Simulation summary

double perovskite Ba₂CdWO₆ in Fm3̄m, cubic was studied in PBEsol+D3(BJ), where its calculated band gap equals 3.0 eV. Within DD-r²SCANH, Ba$_{2}$Bi$_{2}$O$_{2}$Te$_{3}$ in C2/m (using the Ba$_{2}$Bi$_{2}$O$_{2}$Se$_{3}$ cell parameters) is found to have a calculated band gap of 1.8 eV. Within evGW0@r²SCAN, NaCuC$_{2}$ in P4/mmm is found to have a calculated band gap of 2.2 eV. Within HSE06, TiAgZn$_{2}$ in Fm$\bar{3}$m (using the ZrAgZn$_{2}$ cell parameters) is found to have a calculated band gap of 0.0 eV. Within WC, Ge3Te in P4/mmm is found to have a calculated band gap of 0.0 eV. Within SCAN0, MgZn$_{2}$SeTe$_{2}$ in P3m1 (+2.4% [0001] uniaxial strain) is found to have a calculated band gap of 2.2 eV. Within rMS-RPBEl, Sb$_{2}$O$_{2}$Te in I4/mmm is found to have a calculated band gap of 0.0 eV. Within r2SCAN, ScGaN2 in P3m1 (-4.5% uniaxial strain along [1-100], other dimensions held) is found to have a calculated band gap of 2.8 eV. SrCa$_{2}$F$_{6}$ in P$\bar{3}$1m was studied in r2SCAN, where its calculated band gap equals 7.5 eV. Within HSE06, KBaV$_{2}$O$_{6}$ in Fm$\bar{3}$m is found to have a calculated band gap of 0.0 eV. Ni5Al2 in R-3m was studied in HSE06, where its calculated band gap equals 0.0 eV. V$_{4}$Ru$_{6}$ZnIn in I4/mmm was studied in PBEsol, where its calculated band gap equals 0.0 eV. NiO in Fm$\bar{3}$m was studied in PBEsol+DMFT (remark: not the ground state), where its calculated band gap equals 4.4 eV. Experimentally, NiO (Fm-3m) has a band gap of 3.7 eV (rock salt). Within PBE0, KHBrI in Pm is found to have a calculated band gap of 5.5 eV. Within SOGGA11-X, delafossite AgAlO$_{2}$ in R$\bar{3}$m (-2.25% [1$\bar{1}$00] uniaxial strain) is found to have a calculated band gap of 4.9 eV. Experiment gives unstrained AgAlO2 (3-layer polytype, R-3m) a band gap of 3.2 eV (powder, diffuse reflectance). Ca$_{2}$PtO$_{4}$ in Cmmm was studied in HSE06, where its calculated band gap equals 3.1 eV. Within r2SCAN, cubic perovskite CsMgCl$_{3}$ in Pm$\bar{3}$m (1 GPa) is found to have a calculated band gap of 5.1 eV. Experiment gives CsMgCl3 (P63/mmc) at ambient pressure a band gap of 8.5 eV. Within SCAN, marcasite-type RuN$_{2}$ (+3% [001] uniaxial strain) is found to have a calculated band gap of 0.0 eV. Ni$_{2}$Ga in I4/mcm (8 GPa) was studied in r²SCAN+SOC, where its calculated band gap equals 0.0 eV. Within HSE06, AlB$_{4}$N$_{5}$ in Imm2 (ε$_{biax}$ = +2% in the (001) plane) is found to have a calculated band gap of 4.5 eV. NiAs-type BaO in P63/mmc (+1% biaxial strain in the (10-10) plane) was studied in r2SCAN, where its calculated band gap equals 2.9 eV. In the lab, unstrained BaO (NaCl structure, Fm-3m) shows a band gap of 3.98 eV (2 K, direct, at X). ordered Sn$_{0.5}$Ge$_{2.5}$Pb in R3m was studied in HSE06, where its calculated band gap equals 0.0 eV. Zn$_{2}$InGa$_{3}$O$_{8}$ in R$\bar{3}$m was studied in sX-LDA, where its calculated band gap equals 3.7 eV. Within DD-RSH-CAM, HgBr$_{2}$ in P3m1 (using the CdBr$_{2}$ cell parameters) is found to have a calculated band gap of 3.5 eV. As measured, unstrained HgBr2 (Cmc21) has a band gap of 3.5 eV (end member of Hg(Br,I)2 series).